Crystal	Space group	Case	Method	Remark	Result	experiment
K2SbNbO6	No. 6	-	r2SCAN+rVV10	-	mh* (harmonic average over directions) 1.260 mₑ	-
B2 AuZn	Pm-3m	-2% biaxial strain in the (001) plane	PBEsol	-	mean atomic volume 15.3 Å³/atom	unstrained AuZn (Pm-3m): volume = 16.23 Å³/atom (diffraction)
gallium(III) nitride (GaN)	No. 194	-	LDA	-	bulk modulus K 237 GPa	GaN (P63mc): bulk modulus = 210 GPa (isotropic average of measured elastic constants)
La2ZrTiO7	Cmc21	-	MACE-MPA-0 (machine-learned potential)	-	ΔHf -3.53 eV per atom	-
W2Ta2Se7Te	No. 156	-	PBE+D3(BJ)	-	a-axis lattice constant 3.380 Å; cell parameter along the c axis 25.61 Å; theoretical density 9.239 g/cm3; mean nearest-neighbour distance 2.582 Å	-
Y2GaVO7	Cm	-2.25% uniaxial strain along [010]	SevenNet-l3i5 (machine-learned potential)	-	E_strain 1.586 meV atom⁻¹; σ (uniaxial, tension positive) -1.485 GPa	-
indium(III) oxide (In2O3)	No. 148	[0001], [11-20] shear strain component = +1.8%	PBEsol	-	average electron effective mass 0.18 mₑ	unstrained In2O3 (cubic, Ia-3): electron mass = 0.3 m_e
MoWS2Se2	No. 187	at 4 GPa	PBE+D3(BJ)	-	lowest ω_opt(Γ) (< 0 if imaginary) 43.54 cm^-1	-
cubic niobium mononitride	-	at 4.5 GPa	WC	-	electronic DOS in a window of about ±0.2 eV centered on the Fermi energy 0.463 states/eV per atom	-
Au2Sc	No. 139	-	r²SCAN	-	electronic DOS in a window of about ±0.2 eV centered on the Fermi energy 0.331 states/eV per atom; ⟨vF⟩ 6.111 10⁵ m/s	-
GaSc4YN6	No. 5	-	PBE	-	mh* (harmonic average over directions) 0.397 mₑ; shear modulus (VRH average) 118.6 GPa; Young's modulus E in the Hill approximation 293.1 GPa	-
aluminium tantalate (AlTaO4)	No. 36	-	LDA	doubtful: it includes the strain energy of another functional's geometry	ΔHf -3.03 eV per atom	-
tantalum ditelluride (TaTe2)	No. 160	-	optB88-vdW	-	electronic DOS in a window of about ±0.2 eV centered on the Fermi energy 0.874 states/eV per atom; ⟨vF⟩ 2.694 10⁵ m/s; Drude plasma energy ħω_p averaged over directions 2.692 eV; basal-plane Drude plasma energy ħω_p 3.196 eV; intraband plasma frequency ωp (E ∥ c) 1.145 eV; product of resistivity and electron mean free path, averaged over directions 19.06 10⁻¹⁶ Ω m²	TaTe2 (C2/m): plasma energy = 2.83 eV (in the basal plane, 300 K, ab-plane reflectance)
ZnMg5	No. 10	-	LDA (VWN)	doubtful	electronic DOS in a window of about ±0.4 eV centered on the Fermi energy 0.353 states/eV per atom	-
AlCuSSe	No. 9	-	r²SCAN	-	ΔHf -0.87 eV per atom	-
In2PN	No. 156	at 1 GPa	PBE	-	mean atomic volume 20.6 Å³/atom	-